Task: estimate the GGA-PBEsol result for Co2YSi2 (space group I4/mmm, No. 139).
Answer: volumetric mass density 6.146 g/cm³, mean nearest-neighbor separation 2.394 Å, lattice parameter a 3.831 Å, c 9.679 Å and ⟨dNN⟩ (Si site, 5-fold coordination) 2.296 Å
Experiment gives it a = 3.888, c = 9.734 Å (powder, X-ray diffraction).

Task: estimate the r²SCAN result for Mn2FeTe3 (space group R32) (-0.75% biaxial strain in the (0001) plane).
Answer: magnetization M 1.8 μB/atom

Q: What does PET-OMat-S (machine-learned potential) give for NiAgSeTe (space group R3m, No. 160) (under an applied pressure of 12 GPa)?
A: The cell volume per atom is 18 A^3/atom.

Q: What does GGA-PBEsol give for ordered Ge0.5Si0.5C (space group R3m, No. 160) (using the SnSiC2 cell parameters)?
A: The min. optical phonon freq. at Γ (imag. as negative) is 201.7 cm^-1.

Q: What does GGA-PBE give for InTlLi2 (space group F-43m, No. 216)?
A: The cell volume per atom is 22 A^3/atom.

Task: estimate the GGA-PBEsol result for HgCd2Te3 (space group I-4m2, No. 119).
Answer: min. optical phonon freq. at Γ (imag. as negative) 25.77 cm^-1

Task: estimate the MEAM (force field) result for w-AlN ((0001) in-plane biaxial strain of +2.4%).
Answer: cell volume per atom 11 A^3/atom
In the lab, unstrained AlN (P63mc) shows a volume of 10.43 Å³/atom (diffraction).

Task: estimate the GGA-PBEsol result for NiPdSi4 (space group R-3m, No. 166).
Answer: cell volume per atom 14 A^3/atom

Task: estimate the MACE-MPA-0+D3(BJ) (machine-learned potential) result for cubic pyrochlore Nb2Ca2O7 (+1% biaxial strain in (110), no Poisson relaxation).
Answer: E_strain 2.785 meV atom⁻¹ and average in-plane normal stress (+ tensile, − compressive) 3.290 GPa

Q: What does LDA give for β-Cu2HgI4 (space group I-42m)?
A: The mh* (harmonic average over directions) is 0.391 m₀.

Task: estimate the r²SCAN result for Al4N3P (space group P-6m2, No. 187).
Answer: theoretical band gap 1.5 eV

Task: estimate the GGA-PBEsol result for Te4Se5 (space group P1, No. 1) ((100) in-plane biaxial strain of -1.5%) (remark: doubtful: the gap is so narrow that the bands may be crossed or inverted).
Answer: theoretical min. direct gap 0.059 eV

Q: What does r²SCAN give for ThZr2O6 (space group C2/m)?
A: The static dielectric constant ε0 is 18.

Q: What does MACE-MPA-0 (machine-learned potential) give for Ti2ZrHfN4 (space group Cccm, No. 66)?
A: The Voigt–Reuss–Hill shear modulus is 132.1 GPa, the Young's modulus E in the Hill approximation is 338.2 GPa, the highest zone-center phonon frequency of the computed cell is 585.4 cm^-1, the energy difference ΔE with respect to the I-4m2 ordered configuration is -8.963 meV atom⁻¹, the Voigt-Reuss-Hill Poisson ratio ν_VRH is 0.280 and the longitudinal acoustic velocity (polycrystalline average) is 7.316 km s⁻¹.

Q: What does PBEsol+D3(BJ) give for NaSH (space group P21/m, No. 11)?
A: The energy relative to the Pbcm phase is -1.53 meV atom⁻¹.

Task: estimate the PW91 result for TaWMoN3 (space group R3).
Answer: N(E) within ~0.2 eV of EF 0.504 states/eV per atom